Simulation summary

VNbO$_{5}$ [P4/nmm] (P = 9 GPa) was studied in DFT-HSE06, where its change in volume equals -7.986 %.
Within HSE06+D3, Sr$_{2}$TeBr$_{2}$ [R-3m] (ε_[0001] = +0.75%, uniaxial) is found to have a mean transverse strain of -0.107 %.
Within DFT-PBEsol, SnZnSr [P6$_{3}$/mmc] is found to have a formation energy of -0.5 eV/atom.
ZnGeO$_{3}$ [Amm2] (ε_[010] = +3%, uniaxial) was studied in rigid-ion Morse (force field), where its volume equals 14 Å³/atom.
Within DFT-PBEsol, CuFrO$_{2}$ [Cmcm] (remark: doubtful) is found to have a static dielectric constant of 8.
SnGeSTe [Pm] (+0.5% biaxial strain parallel to (100)) was studied in DFT-PBEsol, where its lattice constant a equals 4.540 Å, its lattice constant b equals 4.086 Å, its lattice constant c equals 5.876 Å, its density equals 5.356 g/cm³, its mean distance to the nearest neighbour equals 2.674 Å and its shortest distance from Sn to its first shell of neighbours equals 2.693 Å.
Within DFT-PBEsol, beta-ZrSi [Cmcm] (remark: without LO-TO splitting) is found to have a highest zone-center phonon frequency of 406 cm-1.
Within DFT-r2SCAN, InAl$_{3}$AsBi$_{3}$ [R3m] is found to have a lowest optical phonon at the zone centre (negative if imaginary) of 24.30 cm⁻¹.
Within DFT-HSE06, Al$_{3}$GaNAs$_{3}$ [R3m] is found to have a computed band gap of 0.0 eV.
Within rVV10, PtTaSe$_{3}$Te [Cm] (biaxially strained by -3.6% in the (100) plane, cell otherwise fixed) (remark: without LO-TO splitting) is found to have a highest zone-center phonon frequency of 250 cm-1.
Within MACE-MPA-0 (machine-learned potential), B19 PtV is found to have a volume of 14 Å³/atom. Experimentally, PtV (P4/mmm) has a volume of 14.08 Å³/atom (diffraction).
Within DFT-PBEsol, AlGa$_{4}$N$_{5}$ [I-4m2] (remark: without LO-TO splitting) is found to have a highest zone-center phonon frequency of 760 cm-1.